Calculated properties

* HfTiSi2 (space group Pmmm): LAK calculated VBM–CBM gap 0.0 eV
* TiSnSe (space group P3m1): MACE-MPA-0 (machine-learned potential) E_form -0.5 eV/atom
* Ga2NP (space group R3m), -0.8% uniaxial strain along [0001]: DFT-LDA mean density of states in a window of roughly ±0.2 eV centred on EF 0.071 states/eV per atom, energy relative to the unstrained structure 0.622 meV atom⁻¹, uniaxial stress σ (positive in tension) -1.829 GPa
* rock-salt AgCl, -1.5% uniaxial strain along [110]: DFT-LDA calculated smallest direct gap 2.918 eV [measured: unstrained AgCl (Fm-3m): smallest direct gap = 5.1 eV (roughly, at an unstated temperature, from the absorption edge)]
* BaPd2As2 (space group I4/mmm), started as C2/m: GGA-PBEsol (remark: doubtful) mean density of states in a window of roughly ±0.2 eV centred on EF 0.468 states/eV per atom, ΔE (vs. P4/mmm phase) -27.81 meV atom⁻¹
* Zn2NI, atomically thin sheet: PBE0@PBE (remark: doubtful) CBM depth below vacuum 3.4 eV
* WMo3S3Se5 (space group P3m1): PBE+D3(BJ) (remark: doubtful: the gap is so narrow that the bands may be inverted) average electron effective mass 0.71 mₑ
* In2O3 (space group P3_121), +0.5% biaxial strain in the (11-20) plane: r2SCAN+rVV10 average electron effective mass 0.14 mₑ [measured: unstrained In2O3 (Ia-3): electron mass = 0.3 m_e (crystalline)]
* PdHg2Zn (space group Pmm2), -1.5% biaxial strain in the (001) plane: PET-OMat-S (machine-learned potential) energy relative to the unstrained structure 1.375 meV atom⁻¹, half-trace of the in-plane stress tensor (compression negative) -0.881 GPa
* Nb2VN3 (space group Immm), at 4.5 GPa: GGA-PBEsol net magnetization 0.1 Bohr magnetons per atom
* Pt4Si3Ge (space group Pm), +3% biaxial strain in the (001) plane, other dimensions held: r²SCAN mean density of states in a window of roughly ±0.2 eV centred on EF 0.249 states/eV per atom, energy relative to the unstrained structure 30.27 meV atom⁻¹, half-trace of the in-plane stress tensor (compression negative) 9.648 GPa
* Mo3Se5S, atomically thin sheet: r2SCAN+rVV10 calculated smallest direct gap 1.591 eV
* Pb2NCl (space group R-3m): DFT-LDA lowest zone-centre optic mode frequency (negative when imaginary) 63.43 cm⁻¹
* TiO2 (space group P6_222), -1.5% biaxial strain in the (11-20) plane: mBJ calculated VBM–CBM gap 4.4 eV [measured: unstrained TiO2 (anatase, I41/amd): band gap = 3.2 eV (bulk value)]
* Ge5Si (space group Imm2): DFT-LDA (remark: without LO-TO splitting) top zone-centre optical mode 396 cm⁻¹
* In3GaSe3S, atomically thin sheet, +1.2% biaxial strain in its plane: GGA-PBE (remark: doubtful) hole eff. mass (directional harmonic avg.) 5.591 mₑ
* Mg2ZrO4 (space group Fd-3m): MACE-MPA-0 (machine-learned potential) (remark: without LO-TO splitting) top zone-centre optical mode 689 cm⁻¹
* HfO2 (space group Pca21), +3% biaxial strain in the (001) plane: PET-OMat-S (machine-learned potential) average volume per atom 12 Å3/atom [measured: unstrained HfO2 (P21/c): volume = 11.53 Å³/atom (diffraction)]
* SnGa (space group P63mc): WC total density of states (TDOS) at EF 0.409 states/eV per atom, ⟨vF⟩ 8.853 10⁵ m/s
* Pt2PdNiSi4 (space group Pm), +2.4% shear strain between [100] and [010]: GGA-PBEsol mean density of states in a window of roughly ±0.2 eV centred on EF 0.260 states/eV per atom, energy relative to the unstrained structure 2.043 meV atom⁻¹, shear stress τ 1.968 GPa
* K2NiF4-type Sr2MoO4, at 8 GPa: GGA-PBEsol relative change in volume ΔV/V0 -4.645 %
* MoVC2 (space group Pmma), +0.5% biaxial strain in the (010) plane: PET-MAD-S 1.6 (machine-learned potential) energy relative to the unstrained structure 1.032 meV atom⁻¹, half-trace of the in-plane stress tensor (compression negative) 3.289 GPa
* TlGaTe2, atomically thin sheet, +1.5% uniaxial strain in its plane, at right angles to a shortest lattice vector, other dimensions held: HSE06@PBE (remark: doubtful) VBM depth below vacuum 5.1 eV
* In2AlGaO6 (space group R3), -2% biaxial strain in the (0001) plane: GGA-PBEsol energy relative to the unstrained structure 12.17 meV atom⁻¹, half-trace of the in-plane stress tensor (compression negative) -9.000 GPa